Computed values

Calculations on rock-salt ytterbium monoselenide in Fm-3m, #225 with r2SCAN+D3(BJ)-ATM yield a calculated electronic band gap of 0.00 eV. Experiment gives YbSe (Fm-3m) a band gap of 1.45 eV (upper end of a quoted experimental range).